Calculated properties

Calculations on a 2D sheet of Mo₂WSe₃Te₃ with DFT-PBEsol yield a mean nearest-neighbour distance of 2.584 Å, a thickness d from the bottommost to the topmost atom of 3.474 Å, a unit-cell edge length a of 5.856 Å, an average distance d_avg from W to the 6 nearest atoms of 2.616 Å and an average distance d_avg from Mo to the 6 nearest atoms of 2.614 Å.

Calculations on B1 BaO with HSEsol yield a calculated band gap Eg of 3.14 eV. In experiments on it, the band gap is 4.0 eV (rocksalt).

Calculations on the (010) surface of TiMoCo (Ima2) (8.8 Å film) with DFT-r2SCAN yield a DOS within ~0.2 eV of EF of 1.125 states/eV per atom.

Calculations on the (010) surface of Zr2Ti2VN5 (Imm2) (6.5 Å film) with DFT-r2SCAN (remark: doubtful: it includes the strain energy of another functional's geometry) yield a surface formation energy of 1.51 J/m².

Calculations on a Nb-for-Hf substitution in FeB-type HfSi (No. 62) (25% Nb doping) with RPBE yield a DOS within ~0.4 eV of EF of 0.382 states/eV per atom.

With PBE+D3(BJ), we obtain for Ta₂NiS₅ (No. 63) a unit-cell edge length a of 3.365 Å, a unit cell dimension b of 11.99 Å, a c-axis lattice parameter of 15.01 Å, a mass density of 6.370 g cm⁻³, a mean nearest-neighbour distance of 2.338 Å and a mean interlayer d-spacing of 5.995 Å. As measured, it has a = 3.415, b = 12.146, c = 15.097 Å (orthorhombic, earlier experimental structure determination, on the paper's own axes).

Calculations on Li₃AgCl₄ (No. 166) with DFT-PBE yield an atomic volume of 18.5 Å3/atom.

With DFT-PBEsol, we obtain for Ti₂WMoSi₄ (No. 25) a unit-cell edge length a of 3.046 Å, a unit cell dimension b of 8.002 Å and a c-axis lattice parameter of 4.701 Å.

With PBE0@PBE, we obtain for a (100) surface slab of Ga₄AlP₅ (approximately 9 Å thick, {310} in cubic notation) a calculated min. direct gap of 2.667 eV.

Calculations on CaBi₂ (001) (No. 63) (9.0 Å thick layer) with DFT-PBEsol yield a work function φ of 3.61 eV.

Calculations on the (110) surface of tetragonal SiS2 (I-42d) (6.0 Å film) with HSE06@PBE yield a calculated min. direct gap of 3.371 eV.

Calculations on HfSiO4 (I41/amd) with DFT-PBE yield an atomic volume of 11.1 Å3/atom. As measured, HfSiO4 (I41/amd) has a volume of 10.73 Å³/atom (diffraction).